cubic strontium hafnium zirconium oxide (Sr$_2$HfZrO$_6$) (space group #225) (at 5 GPa) was studied in mBJ, where its calculated minimum direct band gap equals 4.832 eV. gallium-I (-4.5% (001) biaxial strain) was studied in r2SCAN+D3(BJ), where its average volume per atom equals 18.1 Å3/atom. In experiments on unstrained Ga (Cmce), the volume is 19.59 Å³/atom (diffraction). CaZnO2 (space group R3m) was studied in rigid-ion Morse (force field), where its average volume per atom equals 14.9 Å3/atom. Within DFT-PBEsol, Y3GaO6 (space group Cmc21) is found to have an effective mass of electrons of 0.46 m₀. Within MACE-MPA-0 (machine-learned potential), BaCo2As2 (space group I4/mmm) (+4.5% biaxial strain in the (001) plane, other dimensions held) is found to have an elastic strain energy of 40.17 meV/atom and a half-trace of the in-plane stress tensor (compression negative) of 6.448 GPa. Co3PdPt3 (space group R3) (on the lattice of Co3PdNi3) was studied in DFT-PBEsol, where its mean NN distance equals 2.430 Å and its mean distance d$_{avg}$ of the 12 nearest atoms from the Pt site equals 2.509 Å. Within DFT (LDA), tetragonal Co$_4$BC (space group #97) is found to have a magnetization M of 0.51 Bohr magnetons per atom. dhcp cobalt was studied in DFT-PBEsol, where its DOS within ~0.2 eV of E$_F$ equals 0.866 states/eV per atom, its mean carrier speed at the Fermi energy equals 3.354 10⁵ m/s, its spin polarization near the Fermi level equals -64.91 %, its largest local magnetic moment (spin contribution) equals 1.694 μB and its structural energy difference relative to the I4/mmm form equals -104.0 meV/atom. Experiment gives Co (phase not stated) an ordered moment of 1.71 μB (for Co, spin moment, 3d plus 4s, neutron diffraction). Within GFN1-xTB (tight binding), a two-dimensional crystal of TiPt$_2$S$_2$Se$_4$ (+1% uniaxial strain along the shortest lattice vector) (remark: doubtful) is found to have an effective mass of electrons of 4.32 m₀. Within PBEsol0, hexagonal indium aluminum oxide (InAlO$_3$) (space group #194) is found to have a calculated minimum direct band gap of 4.974 eV. Within DFT (r2SCAN), orthorhombic tantalum niobium carbide (TaNb$_2$C$_3$) (space group #71) (-1% (001) biaxial strain) is found to have a lowest zone-centre optic mode frequency (negative when imaginary) of 128.3 cm^-1. Within TPSS, rhombohedral lead cadmium telluride (PbCdTe$_2$) (space group #166) is found to have an average volume per atom of 31.5 Å3/atom.